DFT results

HSE06 hybrid DFT predicts that Ti₃ZrO (space group Pm-3m) has a calculated band gap of 0.00 eV. r²SCAN+rVV10 predicts that C16Co2F24S8 (space group P-1) has a calculated band gap of 0.77 eV. DFT (PBEsol) gives MnFePtNi (space group Pmmm) (at 4.5 GPa) a calculated band gap of 0.00 eV. HSEsol predicts that Pb₅S₂I₆ (space group C2/m) has a calculated band gap of 2.35 eV. Experimentally, it has an optical gap of 2.0 eV (approximate value, reflection spectra). MS1 gives HfAu4 (space group I4/m) a calculated band gap of 0.00 eV. DFT (PBEsol) predicts that Ag₇Ga₂ (space group P-3m1) (+2% uniaxial strain along [0001]) has a calculated band gap of 0.00 eV. r2SCAN meta-GGA predicts that Sc2TiNbGe2 (space group P-4m2) (+3% biaxial strain in the (001) plane, other dimensions held) has a calculated band gap of 0.00 eV. DFT (PBEsol) predicts that Cd4Hg4Se7Te (space group Pmm2) has a calculated band gap of 0.00 eV. HSE06+D3(BJ) gives C₂₂H₁₄N₂ (space group P2₁/c) (at 2 GPa) a calculated band gap of 2.71 eV. HSE06 hybrid DFT predicts that ScTa₂Ga₄ (space group I4/mmm) (+1.5% biaxial strain in the (001) plane, other dimensions held) has a calculated band gap of 0.00 eV. evGW0@PBEsol predicts that ordered Ga₀.₄Al₀.₆P₀.₂As₀.₈ (space group Imm2) (on the lattice of In2Al3PAs4) has a calculated band gap of 1.63 eV. HSE06 hybrid DFT gives Cu2CdSnTe4 (space group I-42m) a calculated band gap of 0.70 eV. r2SCAN meta-GGA gives Pd5PbAs (space group P4/mmm) (-2.4% biaxial strain in the (001) plane) a calculated band gap of 0.00 eV. HSE06 hybrid DFT predicts that ordered Cd₂Mn₃Te₀.₅S₁.₅Se₃ (space group Pm) has a calculated band gap of 1.19 eV. r2SCAN meta-GGA predicts that VCrMnGe (space group F-43m) (-1.2% uniaxial strain along [110]) (remark: doubtful) has a calculated band gap of 0.00 eV. HISS predicts that Hf₄ZrN₄ (space group I4/m) has a calculated band gap of 0.00 eV. HISS predicts that LiHf₂Cl₆ (space group P-31m) (at 1.5 GPa) has a calculated band gap of 0.00 eV. HSE06 hybrid DFT gives CrZr₂NbN₄ (space group I-4m2) (spins alternating (110) planes) a calculated band gap of 0.00 eV. SCAN gives YC₁₂ (space group Fm-3m) a calculated band gap of 0.00 eV. BEEF-vdW predicts that LaNi4Al2 (space group I4/mmm) has a calculated band gap of 0.00 eV. r²SCAN-L gives Co₈Fe₄GaSi₃ (space group Pm-3m) a calculated band gap of 0.00 eV. SCAN gives HfTi₂VO₈ (space group C222) (+1.6% biaxial strain in the (100) plane, other dimensions held) a calculated band gap of 0.54 eV. N12 predicts that ordered Cd₀.₅Zn₀.₅Se (space group P4/mmm) has a calculated band gap of 0.00 eV. Experiment gives Cd0.5Zn0.5Se (alloy, F-43m) a band gap of 2.1 eV (experimental value quoted from Adachi's 2009 compilation). r²SCAN0 gives Na₂LaSbSe₄ (space group P2/m) a calculated band gap of 2.37 eV.